Calculations on orthorhombic BaSi₂ (pressurized to 2 GPa) with r2SCAN yield an atomic volume of 28 Å3/atom. In the lab, BaSi2 (Pnma) at ambient pressure shows a volume of 29.03 Å³/atom (diffraction).

Calculations on monoclinic ordered GaSe₀.₅S₀.₅ (Cm, No. 8) (-1% axial strain in the [100] direction) with r2SCAN+D3(BJ) yield an atomic volume of 23 Å3/atom.

With PBEsol, we obtain for Ga4AlSb5 (Cm) (-0.75% uniaxial strain along [0001]) (remark: doubtful: it relaxed to a cell whose proportions differ from the given one's by over 8%) an atomic volume of 29 Å3/atom.

Calculations on tetragonal CoNi₂Si₃ (cobalt nickel silicide) (P4/mmm, No. 123) with PBEsol yield an atomic volume of 11 Å3/atom.

Calculations on tetragonal Mo₂Ni intermetallic (I4/mcm, No. 140) ((001) in-plane biaxial strain of -1.6%) with EAM (force field) yield an atomic volume of 14 Å3/atom.

Calculations on rhombohedral KMg₄Sb₃ (potassium magnesium antimonide) (R3̄m, No. 166) with HSE06 yield an atomic volume of 31 Å3/atom.

With PBEsol, we obtain for hexagonal Lu₃RuGa₂Zn₃ intermetallic (P6̄2m, No. 189) an atomic volume of 18 Å3/atom.

With PET-OMat-S (machine-learned potential), we obtain for rhombohedral Zn₅Be₂Se₂Te₅ (R3m, No. 160) an atomic volume of 26 Å3/atom.

With r2SCAN, we obtain for tetragonal HfAgBaNaS₄ (I4̄, No. 82) an atomic volume of 26 Å3/atom.

Calculations on monoclinic Au₂CuPd₇Sn₂ intermetallic (Cm, No. 8) with PBEsol yield an atomic volume of 16 Å3/atom.

Calculations on orthorhombic Ca₈Pd₆CuAg intermetallic (Fmm2, No. 42) ((100) in-plane biaxial strain of -1.5%) with PBEsol yield an atomic volume of 23 Å3/atom.

Calculations on CdO (Fm-3m) with HSE06 yield an atomic volume of 13 Å3/atom. In experiments on it, the volume is 12.94 Å³/atom (diffraction).

With PET-OMAD-S (machine-learned potential), we obtain for NbVMo4 (P21/m) (-1.2% biaxial strain in the (001) plane) an atomic volume of 15 Å3/atom.

Calculations on monoclinic Al₂Ti₂O₇ (aluminum titanium oxide) (C2/c, No. 15) (pressurized to 12 GPa) with PBEsol yield an atomic volume of 10 Å3/atom.

Calculations on 3R-InAgO₂ with r2SCAN yield an atomic volume of 15 Å3/atom. In experiments on InAgO2 (R-3m), the volume is 14.63 Å³/atom (diffraction).

Calculations on orthorhombic NbCu₂ intermetallic (Immm, No. 71) with PET-OMat-S (machine-learned potential) (remark: doubtful: it relaxed to a cell whose proportions differ from the given one's by over 8%) yield an atomic volume of 14 Å3/atom.